Computed values

PtAlCu₂ in I-4m2 by EAM (force field) => arithmetic mean of the Voigt and Reuss shear moduli 36.36 GPa, Young's modulus E in the Hill approximation 99.63 GPa, single-crystal elastic constant C11 161.3 GPa, single-crystal elastic constant C12 111.0 GPa, single-crystal elastic constant C13 117.5 GPa, single-crystal elastic constant C33 139.0 GPa
rock-salt SrS in Fm-3m by LDA => arithmetic mean of the Voigt and Reuss shear moduli 37.05 GPa, Young's modulus E in the Hill approximation 91.78 GPa, single-crystal elastic constant C11 137.4 GPa, single-crystal elastic constant C12 19.03 GPa, single-crystal elastic constant C44 26.82 GPa
B₃N₂P in I-4m2, +1% isotropic strain within the (100) plane by PBEsol => arithmetic mean of the Voigt and Reuss shear moduli 246.5 GPa, Young's modulus E in the Hill approximation 560.1 GPa, strain energy 3.232 meV per atom, average in-plane normal stress (+ tensile, − compressive) 6.777 GPa, ν_VRH 0.136
K₄ZnAs₂ in R-3m by PBEsol => arithmetic mean of the Voigt and Reuss shear moduli 7.89 GPa, Young's modulus E in the Hill approximation 20.43 GPa, single-crystal elastic constant C11 29.96 GPa, single-crystal elastic constant C12 9.65 GPa, single-crystal elastic constant C13 7.25 GPa, single-crystal elastic constant C33 41.13 GPa
K₂Te in Fm-3m by PBEsol => arithmetic mean of the Voigt and Reuss shear moduli 7.00 GPa, Young's modulus E in the Hill approximation 18.13 GPa, single-crystal elastic constant C11 24.59 GPa, single-crystal elastic constant C12 9.90 GPa, single-crystal elastic constant C44 6.77 GPa
rock-salt HfN in Fm-3m by PET-OMAD-S (machine-learned potential) => arithmetic mean of the Voigt and Reuss shear moduli 159.6 GPa, Young's modulus E in the Hill approximation 398.4 GPa, single-crystal elastic constant C11 582.4 GPa, single-crystal elastic constant C12 104.3 GPa, single-crystal elastic constant C44 121.1 GPa, ν_VRH 0.248 [measured: shear modulus = 141 GPa (isotropic average), Young's modulus = 464 GPa (NaCl type), C11 = 679 GPa (rock salt), C12 = 119 GPa (rock salt), C44 = 150 GPa (295 K, neutron scattering), Poisson's ratio = 0.25 (cubic)]
CaWO₄ in I4₁/a by PET-OMAD-S (machine-learned potential) => arithmetic mean of the Voigt and Reuss shear moduli 28.38 GPa, Young's modulus E in the Hill approximation 76.34 GPa, single-crystal elastic constant C11 143.0 GPa, single-crystal elastic constant C12 69.64 GPa, single-crystal elastic constant C13 47.53 GPa, single-crystal elastic constant C33 127.9 GPa [measured: shear modulus = 37 GPa, Young's modulus = 96 GPa, C11 = 146 GPa (tetragonal, single crystal, 298 K), C12 = 63.5 GPa (300 K, ultrasound velocities), C13 = 50.4 GPa (single crystal, 293 K), C33 = 130.2 GPa (300 K, ultrasound velocities)]
Ge3Sn in P-4m2 by PBEsol => arithmetic mean of the Voigt and Reuss shear moduli 36.78 GPa, Young's modulus E in the Hill approximation 91.29 GPa, single-crystal elastic constant C11 112.4 GPa, single-crystal elastic constant C12 22.50 GPa, single-crystal elastic constant C13 41.13 GPa, single-crystal elastic constant C33 94.56 GPa
Al₆PN₅ in P31m by PBEsol => arithmetic mean of the Voigt and Reuss shear moduli 96.29 GPa, Young's modulus E in the Hill approximation 243.5 GPa, Γ-point frequency of the computational cell's topmost phonon branch 718.7 cm^-1, ΔE_mix vs. P63mc AlN and P63mc AlP 115.8 meV per atom, ν_VRH 0.264, longitudinal wave speed c_L in a polycrystal 9.841 km/s
Al3Pt in Pm-3n by PET-OMAD-S (machine-learned potential) => arithmetic mean of the Voigt and Reuss shear moduli 54.38 GPa, Young's modulus E in the Hill approximation 142.5 GPa, single-crystal elastic constant C11 196.8 GPa, single-crystal elastic constant C12 89.51 GPa, single-crystal elastic constant C44 54.88 GPa, ν_VRH 0.310
wurtzite ZnO by PBEsol => arithmetic mean of the Voigt and Reuss shear moduli 40.73 GPa, Young's modulus E in the Hill approximation 111.8 GPa, relative energy (rocksalt phase = 0) -110.2 meV per atom, ν_VRH 0.372, longitudinal wave speed c_L in a polycrystal 5.933 km/s [measured: shear modulus = 45 GPa (wurtzite), Young's modulus = 129 GPa (approximate, value used for microwire), Poisson's ratio = 0.345 (isotropic average of measured elastic constants), longitudinal speed of sound = 6400 m/s (hexagonal, point group 6mm, single crystal, extensional mode)]
IrO₂ in P4₂/mnm by PET-OMAD-S (machine-learned potential) => arithmetic mean of the Voigt and Reuss shear moduli 100.2 GPa, Young's modulus E in the Hill approximation 269.3 GPa, single-crystal elastic constant C11 322.1 GPa, single-crystal elastic constant C12 275.6 GPa, single-crystal elastic constant C13 202.6 GPa, single-crystal elastic constant C33 624.1 GPa
rutile-type SiO₂ by PBEsol => arithmetic mean of the Voigt and Reuss shear moduli 211.6 GPa, Young's modulus E in the Hill approximation 511.9 GPa, single-crystal elastic constant C11 424.9 GPa, single-crystal elastic constant C12 200.2 GPa, single-crystal elastic constant C13 184.5 GPa, single-crystal elastic constant C33 716.4 GPa [measured: shear modulus = 217 GPa (stishovite), Young's modulus = 536.2 GPa (single crystal, Hill average of measured single-crystal constants), C11 = 453 GPa (stishovite (rutile structure), 298 K), C12 = 211 GPa (stishovite (rutile structure), 298 K), C13 = 192 GPa (single crystal, Brillouin scattering), C33 = 776 GPa (stishovite (rutile structure), 298 K)]
rock-salt ScP by PET-OMAD-S (machine-learned potential) => arithmetic mean of the Voigt and Reuss shear moduli 58.77 GPa, Young's modulus E in the Hill approximation 147.6 GPa, single-crystal elastic constant C11 240.7 GPa, single-crystal elastic constant C12 30.80 GPa, single-crystal elastic constant C44 39.03 GPa, Γ-point frequency of the computational cell's topmost phonon branch 330.4 cm^-1
α-Mg, pressure: 2 GPa by PET-OMAD-S (machine-learned potential) => arithmetic mean of the Voigt and Reuss shear moduli 22.70 GPa, Young's modulus E in the Hill approximation 58.00 GPa, single-crystal elastic constant C11 74.96 GPa, single-crystal elastic constant C12 32.44 GPa, single-crystal elastic constant C13 23.58 GPa, single-crystal elastic constant C33 82.13 GPa [measured: Mg (P63/mmc) at ambient pressure: shear modulus = 17.3 GPa (single crystal, Hill average of measured single-crystal constants), C11 = 59.4 GPa (single crystal, 298 K); Mg (hcp, P63/mmc) at ambient pressure: Young's modulus = 45 GPa (298 K), C13 = 21.8 GPa; Mg (hexagonal, P63/mmc) at ambient pressure: C12 = 25.7 GPa (single crystal, 298 K), C33 = 61.55 GPa (single crystal, 298 K)]
wurtzite ZnS in P63mc by LDA+U => arithmetic mean of the Voigt and Reuss shear moduli 38.56 GPa, Young's modulus E in the Hill approximation 100.8 GPa, single-crystal elastic constant C11 142.0 GPa, single-crystal elastic constant C12 65.90 GPa, single-crystal elastic constant C13 50.58 GPa [measured: shear modulus = 33.3 GPa (single crystal), Young's modulus = 87.3 GPa (single crystal), C11 = 122 GPa (single crystal, ultrasonic), C12 = 59 GPa (single crystal, ultrasonic), C13 = 50.9 GPa]